With WC, we obtain for Zn2Si [R-3m] an electronic density of states near the Fermi level (within about 0.2 eV) of 0.315 states/eV per atom.

With optB88-vdW, we obtain for CoSi [Pnma] (-1.2% biaxial strain in the (001) plane) an electronic density of states near the Fermi level (within about 0.2 eV) of 0.567 states/eV per atom, a strain energy per atom of 3.183 meV per atom and a half-trace of the in-plane stress tensor (compression negative) of -3.960 GPa.

With AM05, we obtain for Mo2Co3Ni [P-6m2] a net spin moment of 0.54 μ_B/atom.

Calculations on CdMg6S7 [R3m] with HISS yield a calculated VBM–CBM gap of 3.94 eV.

Calculations on Sr2AgZn [Amm2] with PET-OMAD-S (machine-learned potential) yield a bulk elastic modulus of 27 GPa.

With optB88-vdW, we obtain for Ti3Pt2Si [P4/mmm] a formation energy per atom of -0.78 eV per atom.

With LDA, we obtain for CdAl4As4Te [R3m] a mh* (harmonic average over directions) of 0.306 m₀.

With PBEsol, we obtain for Ti2PdCu [P4/mmm] a volume per atom of 14.6 A^3/atom.

Calculations on Ba2Zn2Sb2O [P63/mmc] with r²SCAN+D3(BJ)-ATM yield a volume per atom of 26.1 A^3/atom.

With r²SCAN, we obtain for BaHfAs2O8 [P-3] (remark: doubtful) a mh* (harmonic average over directions) of 2.126 m₀.

Calculations on Y2TeS [R3m] with PBEsol yield a formation energy per atom of -1.82 eV per atom.

Experimentally, unstrained HfN (Fm-3m) has a volume of 11.53 Å³/atom (diffraction). With HISS+SOC, we obtain for rock salt HfN [Fm-3m] (-1.2% uniaxial strain along [111]) a volume per atom of 11.4 A^3/atom.

With r²SCAN, we obtain for CdHg3Te3Se [Cm] a volume per atom of 33.8 A^3/atom.

With PBEsol, we obtain for LaEuPo2 [P4/mmm] a lattice constant a of 4.626 Å, a lattice constant c of 6.538 Å, a ρ of 8.412 g/cm³, an average nearest-neighbour interatomic distance of 3.269 Å, a shortest Eu–neighbor distance in the first coordination shell of 3.269 Å and a maximum distance from Eu to its first-shell neighbors of 3.271 Å.

Calculations on Ba2GaNbO6 [Fm-3m] with MACE-MPA-0+D3(BJ) (machine-learned potential) yield a bulk elastic modulus of 152 GPa.

Calculations on AlB3P4 [Cm] (+1.6% biaxial strain in the (010) plane, other dimensions held) with r²SCAN yield a strain energy per atom of 7.661 meV per atom and a half-trace of the in-plane stress tensor (compression negative) of 5.559 GPa.